First-principles data

LaLi2AlO4 (lanthanum lithium aluminum oxide) (space group #12), under 10 GPa pressure by PBE → theoretical band gap 2.36 eV
Zn2SSe (space group P-4m2), +1.6% biaxial strain in the (110) plane by HSE06 → theoretical band gap 2.51 eV
ScInAlN3 (scandium indium aluminum nitride) (space group #8), -2.4% biaxial strain parallel to (001) by PBEsol → theoretical band gap 1.56 eV
ZrPCl (space group P3m1), +1.6% biaxial strain in the (0001) plane, other dimensions held by HSE06@PBE → theoretical band gap 2.64 eV
hexagonal Li3Sb (space group P63/mmc), at 3 GPa by PBE+D3 → theoretical band gap 0.28 eV [expt.: Li3Sb (hexagonal, P63/mmc): band gap = 1.0 eV (n-type photocathode)]
Ni3Sn4 (space group C2/m), -0.5% uniaxial strain along [001] by PBEsol → theoretical band gap 0.00 eV [expt.: unstrained Ni3Sn4 (C2/m): band gap = 0 eV (metallic, no gap)]
ordered W0.5Mo0.5O3 (space group #31) by r²SCAN+rVV10 → theoretical band gap 1.65 eV
GeSi2O6 (space group #21), ε = +3% along [001], all other strain components zero by GLLB-SC → theoretical band gap 7.93 eV
ordered CdSe0.2Te0.8 (space group #82), +3% [110] uniaxial strain by PBEsol → theoretical band gap 0.54 eV [expt.: unstrained CdSe0.2Te0.8 (alloy, F-43m): band gap = 1.43 eV (photoluminescence)]
intermetallic MnPt4Ni3 (space group #99) by PBE → theoretical band gap 0.00 eV
HfCl4 (hafnium chloride) (space group #13), +1.5% biaxial strain parallel to (001) by PBE0@PBE → theoretical band gap 6.24 eV
Hf3Nb3Al2C4 (hafnium niobium aluminum carbide) (space group #164), +1.5% [0001] uniaxial strain by LDA → theoretical band gap 0.00 eV